the aqueous cleavage of the Ge-O bond of Ge(GeH3)3-OGeH3 (a cluster model of germanium's native oxide) by HF with H3O⁺, 3 further explicit waters, etchant at 1 mol/L, its parts already together, associative path by r2SCAN-D4/SMD//B3LYP-D4 (remark: this method missed its lab check; a structure keeps a stray imaginary mode) → Gibbs energy of the reactant complex relative to the separated reactants (25 °C) 6.2 kJ/mol
α-cristobalite SiO2(101) with 4.9 single silanols per nm², band of the twist of CH2 bonded to C and Ru (mixed with the rock of CH2 bonded to C and Ru; 2 modes per cell) at the reacting site after the step O-H* + Ru(EtCp)(dmpd) → O-Ru(dmpd)* + EtCpH (dmpd = 2,4-dimethylpentadienyl), 1.6 nm² cell by r2SCAN+rVV10 (remark: not checked against measurements; the product may have lower forms) → infrared intensity (per cell, field normal to the surface) 2.0 km/mol
4H-SiC (P63mc), W on C's site, 4H polytype, hexagonal (h) C site, charge +3, 1 unpaired electron, W relaxed off the site, like an interstitial beside a vacancy, no free-carrier scattering, 1e20 defects/cm³, averaged over directions by PBEsol (partly with r2SCAN force constants) + T-matrix and Boltzmann transport (remark: the same calculation in r2SCAN missed its lab check on dopants that give free carriers; leaves out scattering by the defect's spin or reorientation; from a small supercell, whose images affect the defect strongly) → lattice thermal conductivity at 300 K (with only the defect's mass change) 127 W/(m K)
Si4O5N2 on Si(001), added F atom (bonded to 1 Si at 1.62 Å; 0.6 Å into the Si from the interface) at a regular Si-Si bond with added F (charge 0; spin moment 1 μB; 0.9 Å into the Si from the interface) in a stack by HSE06 (remark: one small model of the interface; a bond of the stack has broken) → intrinsic-atomic-orbital (IAO) charge of F (ground state) -0.54 e
amorphous InGaZnO<sub>4</sub> cooled from the melt at 3 K/ps, In atom (bonded to 6 O at 2.06 to 2.39 Å), defect-free quenched configuration #6 by r2SCAN (remark: such values missed their lab check, which had only other elements; a learned potential made the glass) → quadrupole coupling C_Q of ¹¹⁵In 238 MHz, field-gradient asymmetry η 0.69
MoSi2 (I4/mmm), free-standing 1.19 nm thick (101) film, 12 atomic layers, both faces Si-terminated and cut 0.99 Å above the next Mo layer, with 7.4 F atoms/nm² adsorbed in an ordered layer on the top face, 300 K, current along [010], by projection on atomic spheres by r2SCAN → share of the ballistic conductance (layer 6 from the top, Si) 0.9 %, share of the ballistic conductance (layer 7 from the top, Si) 1.1 %, share of the ballistic conductance (layer 8 from the top, Mo) 20.2 %, share of the ballistic conductance (layer 9 from the top, Si) 2.1 %, share of the ballistic conductance (layer 10 from the top, Si) 2.3 %, share of the ballistic conductance (layer 11 from the top, Mo) 48.2 %
tetragonal iridium oxide IrO<sub>2</sub> (P4<sub>2</sub>/mnm), platinum diffusion via vacancies, substitutional on the Ir site, paired with an Ir vacancy, chemical potentials limited by the elemental phases or spontaneous vacancy formation, competing compounds neglected by optB86b-vdW on r2SCAN geometries (remark: the same calculation in r2SCAN missed its lab check; a structure wasn't relaxed in its final electronic state; diffusion in real samples may be far faster) → activation energy of diffusion with equilibrium vacancies (Ir-rich) 7.53 eV, activation energy of diffusion with equilibrium vacancies (O-rich) 4.69 eV
orthorhombic niobium boride Nb<sub>3</sub>B<sub>4</sub> (Immm) by RPBE → lattice constant a 3.1631 Å, lattice constant b 3.3248 Å, lattice constant c 14.1851 Å; vs expt.: a = 3.137, b = 3.305, c = 14.82 Å (diffraction, on the paper's own axes)
Ti/Cu(110) (single adatom, 3% biaxial tensile strain) by r2SCAN+rVV10 (remark: the adatom is metastable, as it's lower once it enters or rearranges the surface) → distance to the nearest Cu atom (at its lowest site) 2.46 Å, height above the clean surface's outermost atom (at its lowest site) 1.27 Å, Bader charge (at its lowest site) 1.05 e, magnitude of its Hirshfeld spin moment (at its lowest site) 1.67 μB
hexagonal GeO<sub>2</sub>, phosphorus atom occupying a germanium lattice site next to an yttrium atom occupying a germanium lattice site, charge 0, C1 symmetry, local vibrational mode: the 4th highest of 9, mainly a stretch of O-P by r2SCAN (remark: its lab check passed, but had no case like this; may lie within the host's longitudinal optical band) → harmonic wavenumber 1012 cm-1
a shorted capacitor of polar (Pca21) Hf0.5Zr0.5O2 (001) between Ta-ended TaN(111) electrodes, 8 cation planes thick, ordered alloy, rock-salt TaN strained to fit the film, abrupt single-domain model, polarization counted from cubic fluorite by RPBE on r2SCAN+rVV10 geometries (remark: not checked against measurements; an electrode reconstructed) → out-of-plane electric field in the film (negative if it opposes the polarization) 4.5 MV/cm
amorphous WO3, reaction W-O + H2S → W-SH + H-O of one molecule with one W-O bond, at one 2.02 Å bond picked as typical, with the attacked W bonded to 5 O, and the leaving O to 2 W at an angle of 170° to the bond by r2SCAN+rVV10 (remark: a learned potential made the glass; other bonds change too; its cells are open ones, with large voids) → zero-point correction to the energy of the molecule beside the bond before it reacts (relative to the free gas and the empty glass) 0.08 eV
aqueous cleavage of the Sn-O bond of Sn(OH)3-OSn(OH)2CH3 (a cluster model of a tin-oxo resist) by HF with H3O⁺, route starting with metal binding of the new group, in 1 M pre-associated etchant with 3 extra explicit solvent waters by ωB97M-V/SMD//B3LYP-D4 (remark: this method missed its lab check; the metal has fewer neighbors than in many solids, so may react far more easily than its film; the metal may hold too few waters; ωB97M-V's barriers on metals are below measured ones; forms with a further bridge, which can be much lower, were left out) → gas-phase electronic part of the Gibbs energy barrier at 25 °C -2.8 kJ/mol, continuum solvation part of the Gibbs energy barrier at 25 °C 46.1 kJ/mol, zero-point part of the Gibbs energy barrier at 25 °C 2.7 kJ/mol, thermal enthalpy part of the Gibbs energy barrier at 25 °C -3.6 kJ/mol, entropic (-TΔS) part of the Gibbs energy barrier at 25 °C 5.9 kJ/mol
CH<sub>3</sub>OH* dissociation into CH<sub>3</sub>O* + H* on the Mo(321) surface at an acac coverage of 1.8 nm⁻², 1.67 nm² cell, acac: acetylacetonate by optB88-vdW//rev-vdW-DF2 (remark: not checked against measurements; the layer has a lower arrangement that the search missed) → reaction energy (each species adsorbed separately) -1.74 eV
*CHCF<sub>2</sub> → *CCF<sub>2</sub> + *H over Rh(100) by r2SCAN+rVV10//rev-vdW-DF2 (remark: not checked against measurements) → reaction energy (each species adsorbed separately) -0.53 eV
amorphous InGaZnO_x (In/Ga/Zn molar ratio 4/2/3), O atom (bonded to 2 In, 1 Ga and 1 Zn; to 1 In, 1 Ga and 1 Zn without the defect; 3.39 Å from the defect) at an O vacancy (charge 0; the missing O was bonded to 1 In, 1 Ga and 1 Zn; nearest metals Ga at 1.7 Å, Zn at 1.9 Å, In at 2.4 Å, Zn at 3.0 Å and Zn at 3.5 Å) by HSE06 on r2SCAN geometries (remark: such values missed their lab check; a learned potential made the glass) → quadrupole coupling C_Q of ¹⁷O -2.58 MHz
O vacancy with added NH near the interface of SiO2 on relaxed Si0.25Ge0.75(001), 0.0 Å deep in a-SiO<sub>2</sub>, measured from interface 1 by r2SCAN (remark: one site in one model; this method missed its lab check) → N-H bond length (charge state 0) 1.020 Å, harmonic N-H stretch wavenumber (charge state 0) 3426 cm-1, anharmonic N-H stretch wavenumber (charge state 0) 3268 cm-1, harmonic N-D stretch wavenumber (charge state 0) 2503 cm-1, anharmonic N-D stretch wavenumber (charge state 0) 2419 cm-1
hexagonal niobium silicide NbSi<sub>2</sub> (P6<sub>2</sub>22), migration of the magnesium interstitial by optB86b-vdW on r2SCAN geometries (remark: not checked against measurements) → migration barrier (along [001]) 0.96 eV, migration barrier (in all three dimensions) 1.12 eV, solution energy at the highest saddle (against bulk Mg) 5.30 eV
zinc-blende ZnS, magnesium interstitial defect by r2SCAN with HSE06 band edges (remark: a lower state may be missing; a further charge may be stable) → highest stable charge 2 e, lowest stable charge 1 e
wurtzite GaN (P63mc), Co on Ga's site, charge +1, spin 5/2, about C3v symmetry, nucleus: Ga with 4 N at 1.94 to 1.95 Å, 4.51 Å from the atom with the most spin, mean of 3 alike by PBEsol on HSE06 geometries (remark: the isotropic part lacks core polarization) → isotropic ⁶⁹Ga hyperfine coupling a -0.98 MHz, axial ⁶⁹Ga hyperfine coupling b (A∥ = a + 2b) 0.16 MHz
c-Si, substitutional zinc next to a chromium interstitial defect, charge +1, spin 3/2, about C3v symmetry, nucleus: Si with 4 Si at 2.36 to 2.40 Å and 1 Cr at 2.87 Å, 2.87 Å from the atom with the most spin, mean of 3 alike by r2SCAN on HSE06 geometries (remark: may be spin-contaminated; the isotropic part lacks core polarization) → isotropic ²⁹Si hyperfine coupling a -1.37 MHz, axial ²⁹Si hyperfine coupling b (A∥ = a + 2b) -1.58 MHz
transition state of the gas-phase silylation Ir(acac)(cod) + SiHCl3 → Ir(SiCl3)(cod) + Hacac, singlet path, step 1 of 2; Hacac: acetylacetone (enol), acac: acetylacetonate, cod: 1,5-cyclooctadiene by ωB97X-D3(BJ) → H-O distance (bond that the reaction forms) 2.33 Å, H-O Mayer bond order (bond that the reaction forms) 0.00
cleavage of the B–N bond between B(NH<sub>2</sub>)<sub>2</sub> and NHB(NH<sub>2</sub>)<sub>2</sub> by HF<sub>2</sub>⁻ (aq), cluster model of BN, 3 additional explicit H₂O, etchant at 1 mol L⁻¹, associative reaction path by ωB97M-V/SMD//B3LYP-D4 (remark: this method missed its lab check) → Gibbs energy of the product complex relative to the separated reactants (25 °C) -12.9 kJ/mol
amorphous InGaZnO_x (In/Ga/Zn molar ratio 1/1/2), metal atom (of those within 4 Å) whose 1s level changes most at an O vacancy (charge +2) by LAK on r2SCAN geometries (remark: such values missed their lab check; a learned potential made the glass; some sites include a lasting rearrangement of the glass) → size of the quadrupole coupling C_Q of ⁶⁷Zn (mean over 22 sites where that is Zn) 49.0 MHz, size of the quadrupole coupling C_Q of ⁶⁷Zn (lowest of 22 sites where that is Zn) 15.7 MHz, size of the quadrupole coupling C_Q of ⁶⁷Zn (highest of 22 sites where that is Zn) 62.3 MHz, scatter (1σ) of the size of the quadrupole coupling C_Q of ⁶⁷Zn (over 22 sites where that is Zn) 10.8 MHz, size of the quadrupole coupling C_Q of ⁶⁷Zn (mean over the 18 sites where it's bonded to 3 O) 53.1 MHz, size of the quadrupole coupling C_Q of ⁶⁷Zn (mean over the 3 sites where it's bonded to 4 O) 35.6 MHz